DFT results

We ran PET-MAD-S 1.6 (machine-learned potential) on wurtzite gallium antimonide [P6<sub>3</sub>mc] (input structure: wurtzite (B4)) and found that its E<sub>f</sub> is -0.22 eV/atom. As measured, GaSb (F-43m) has a formation enthalpy of -43.9 kJ/mol (298 K).
When CdSe (cadmium selenide) [Fm-3m] is calculated with PET-OMat-S (machine-learned potential) (remark: doubtful: it includes the strain energy of another functional's geometry), the E<sub>f</sub> is -0.48 eV/atom. In experiments on CdSe (P63mc), the formation enthalpy is -144 kJ/mol (at 298 K, from vapour pressures and emf measurements).
We ran PBE on LiMg<sub>2</sub>Ag [Fm-3m] and found that its E<sub>f</sub> is -0.22 eV/atom.
We ran rSCAN on ordered Sc<sub>0.8</sub>Al<sub>0.2</sub>N [R-3m] (remark: doubtful: it includes the strain energy of another functional's geometry) and found that its E<sub>f</sub> is -2.03 eV/atom.
When Pb2Si3C3Sn2 [R3m] is calculated with PET-OMat-S (machine-learned potential) (remark: doubtful: it includes the strain energy of another functional's geometry), the E<sub>f</sub> is 0.45 eV/atom.
We ran LDA on KLiO2 [P63/mmc] (remark: doubtful: it includes the strain energy of another functional's geometry) and found that its E<sub>f</sub> is -1.27 eV/atom.
We ran PET-OMat-S (machine-learned potential) on MoNiGeSi [P2<sub>1</sub>/m] and found that its E<sub>f</sub> is -0.23 eV/atom.
We ran vdW-DF-C09 on Ga<sub>3</sub>AlB<sub>2</sub>N<sub>6</sub> [P3m1] (remark: doubtful: it includes the strain energy of another functional's geometry) and found that its E<sub>f</sub> is -0.37 eV/atom.
We ran PET-MAD-S 1.6 (machine-learned potential) on VMo<sub>3</sub>N<sub>4</sub> [P2/m] and found that its E<sub>f</sub> is -0.69 eV/atom.
We ran MACE-MPA-0 (machine-learned potential) on AuCo3In4 [P3m1] and found that its E<sub>f</sub> is 0.26 eV/atom.
We ran PBEsol on TiTa<sub>2</sub>Si<sub>6</sub> [C222] and found that its E<sub>f</sub> is -0.63 eV/atom.
When Cd<sub>3</sub>Al<sub>2</sub>SnO<sub>8</sub> [Cm] is calculated with PBEsol, the E<sub>f</sub> is -1.86 eV/atom.